Within GGA-PBE, AgBiO2 in R-3m (+1% biaxial strain in the (0001) plane) is found to have a hole mass (harmonic mean over directions) of 1.541 m_e. Within SCC-DFTB (tight binding), Si in #12 (external pressure of 10 GPa) (remark: doubtful) is found to have a density of states within about 0.4 eV of the Fermi level of 0.444 states/eV per atom and an enthalpy relative to the Pm-3m structure of -0.29 meV/atom. Within GGA-PBE, rock-salt NaF in Fm-3m (+2% uniaxial strain along [110]) is found to have a density of 2.667 g/cm³, a mean distance to the nearest neighbour of 2.339 Å, a shortest distance from Na to its first shell of neighbours of 2.339 Å, a longest distance from Na to its first shell of neighbours of 2.364 Å and a mean transverse strain of -0.482 %. Measurements on unstrained NaF (villiaumite, Fm-3m) find a density of 2.78 g/cm³. CuAu-ordered GaInSb2 (+1% biaxial strain parallel to (001), zero out-of-plane strain) was studied in CHGNet 0.3.0 (machine-learned potential) (remark: without LO-TO splitting), where its top optical phonon equals 128 cm-1. Sb in Pm-3m (at 6 GPa) was studied in r2SCAN meta-GGA, where its lattice constant a equals 3.003 Å, its density equals 7.466 g/cm³, its mean distance to the nearest neighbour equals 3.003 Å, its shortest distance from Sb to its first shell of neighbours equals 3.003 Å, its longest distance from Sb to its first shell of neighbours equals 3.003 Å and its change in volume equals -7.949 %. In the lab, Sb (Pm-3m) at ambient pressure shows a = 3.16 Å (diffraction). In the lab, Sb (R-3m) at ambient pressure shows a density of 6.69 g/cm³ (300 K). Within GGA-PBEsol, scandium tantalum boride (ScTaB2) in #31 is found to have a longest distance from Ta to its first shell of neighbours of 2.618 Å. Within PBE+D3(BJ), gold bismuth chloride (AuBiCl4) in #65 is found to have a density of 5.275 g/cm³, a mean distance to the nearest neighbour of 2.685 Å, a lattice constant a of 8.811 Å, a lattice constant b of 9.737 Å, a lattice constant c of 4.020 Å and a mean distance from the Cl site to its first shell of neighbours of 2.696 Å. Within SevenNet-l3i5 (machine-learned potential), HfTa2Nb2N5 in I4mm is found to have an energy of formation of -1.13 eV/atom.